First-principles data

Calculations on the (100) surface of Si3CGe2 (I-4m2) (7.2 Å film) with PBEsol yield an electron work function of 4.73 eV.
With PBEsol, we obtain for the (001) face of LaIrSi-type BaPtAs (10.1 Å film) an electron work function of 3.28 eV.
With PBE, we obtain for the (0001) surface of hcp Tc (P63/mmc) (4.4 Å film) an electron work function of 4.64 eV. Experimentally, Tc (P63/mmc) has a work function of 4.58 eV (polycrystal).
With PW91, we obtain for the (10-10) face of delafossite PdCoO2 (4.1 Å film) an electron work function of 5.72 eV. In experiments on PdCoO2 (R-3m), the work function is 7.8 eV (single crystal, (0001) face, scanning tunnelling microscopy).
With PBEsol, we obtain for the (001) surface of rock-salt LaSe (Fm-3m) (12.2 Å film) an electron work function of 2.58 eV.
Calculations on the (11-20) face of ordered Ta0.5Nb0.5C (R-3m) (6.3 Å film) with PBE yield an electron work function of 4.10 eV.
Calculations on the (110) face of Zr2PtCu (P4/mmm) (7.0 Å film) with PBEsol yield an electron work function of 3.90 eV.
With r2SCAN, we obtain for the (100) face of Ti2BC (P21/m) (8.7 Å film) an electron work function of 3.11 eV.
Calculations on the (110) face of TaReS2Te2 (Imm2) (10.2 Å film) with PBEsol yield an electron work function of 4.69 eV.
Calculations on the (010) face of NbVAs4 (Cm) (6.7 Å film) with PBE yield an electron work function of 4.52 eV.
Calculations on the (010) surface of Ba2InBi (Amm2) (5.3 Å film) with PBE yield an electron work function of 2.44 eV.
Calculations on a (111) slab of Ta (about 13 Å thick, with Nb for the outermost Ta) with PBEsol yield an electron work function of 3.74 eV.
With PBE, we obtain for the (001) surface of WPdSi (Pnma) (3.7 Å film) an electron work function of 4.36 eV.
Calculations on the (001) face of B1 ThSb (15.7 Å film) with PBEsol yield an electron work function of 3.53 eV.
Calculations on the (100) face of NbWO4 (I-4m2) (8.0 Å film) with RPBE yield an electron work function of 3.37 eV.
Calculations on the (11-20) surface of ZrTiN2 (P-6m2) (4.6 Å film) with PW91 yield an electron work function of 3.48 eV.
With LDA, we obtain for an antimony dopant on a sulfur site (SbS) in a sheet of GeS (25% Sb) an electron work function of 4.57 eV.
Calculations on a (001) slab of In (about 7 Å thick, with Ni for the outermost In) with PBEsol yield an electron work function of 4.15 eV.
With r2SCAN, we obtain for the (110) face of L21 NbRu2Al (6.5 Å film) an electron work function of 4.54 eV.
Calculations on the (10-10) face of MoSiC2 (P63mc) (13.4 Å film) with PBEsol yield an electron work function of 4.60 eV.
With PBE, we obtain for the (10-10) face of CoCu3Sn4 (P-3m1) (7.0 Å film) an electron work function of 3.97 eV.
With r2SCAN, we obtain for the (11-20) face of delta-WN (P-6m2) (8.6 Å film) an electron work function of 4.51 eV. Experiment gives WN (phase not stated) a work function of 5 eV (capacitor top electrode material).
With PBEsol, we obtain for the (001) surface of AuSn2 (I4/mmm) (19.4 Å film) an electron work function of 4.37 eV.
Calculations on the (11-20) face of SrAu2 (P6/mmm) (9.6 Å film) with PBE yield an electron work function of 3.52 eV.
With HSEsol, we obtain for the (110) surface of NbP (I41md) (4.7 Å film) (remark: doubtful) an electron work function of 4.61 eV.
Calculations on the (010) face of TiMoAl6 (C2/m) (9.5 Å film) with PBE yield an electron work function of 4.35 eV.
With PBE, we obtain for the (110) face of LuAuSn (F-43m) (11.6 Å film) an electron work function of 3.74 eV.
With PBE, we obtain for a sheet of HfZrSe2Te2 an electron work function of 4.83 eV.
Calculations on substitutional nitrogen (NC) in a sheet of C (1 in 32) with PBEsol (remark: doubtful) yield an electron work function of 3.47 eV.
With PBE, we obtain for the (100) face of IrCoGeSi (P21) (4.7 Å film) an electron work function of 4.64 eV.
With r2SCAN+rVV10, we obtain for the (100) face of Co2NiSi6 (I4/mmm) (5.7 Å film) an electron work function of 5.02 eV.
With PBE, we obtain for the (100) face of FeCoAs2 (Pmn21) (8.5 Å film) (remark: doubtful) an electron work function of 4.49 eV.